First-principles data

crystal, symmetry, system, theory, remark, result, observed
SrB6, Pm-3m, -, r²SCAN+rVV10, -, cell parameter a 4.183 Å, a = 4.2 Å (CaB6 type (D21))
orthorhombic BaGd2ZnO5, Pnma, -, PBE+D3, -, cell volume per atom 14.2 A^3/atom, volume 14.36 Å³/atom (diffraction)
cubic lead(II) fluoride (PbF2), Fm-3m, r2SCAN-optimized structure, PBEsol, on the structure from r²SCAN, high-frequency dielectric constant 3.39, "electronic permittivity 2.9 (fluorite, approximate value)"
monoclinic Pb2VO2(SeO3)2Cl, P2_1, -, r²SCAN+rVV10, -, cohesive energy 4.42 eV atom⁻¹, -
hexagonal holmium manganite (HoMnO3), P6_3cm, -, BEEF-vdW, -, stiffness matrix element C33 298 GPa; stiffness matrix element C44 90.3 GPa; stiffness matrix element C66 54.6 GPa, -
chalcopyrite cadmium silicon arsenide, -, -, r²SCAN+D3, -, enthalpy of formation -0.20 eV atom⁻¹, formation enthalpy -74.5 kJ/mol
monoclinic Pb3Bi(PO4)3, Cc, r2SCAN-optimized structure, "G0W0 and the Bethe-Salpeter equation, for the lowest exciton, which may be dark or indirect", -, calculated optical band gap energy 5.38 eV, -
rhombohedral chromium(III) fluoride (CrF3), R-3c, -, PBE0, in its own antiferromagnetic order, total magnetic moment per atom 0.00 μB per atom, -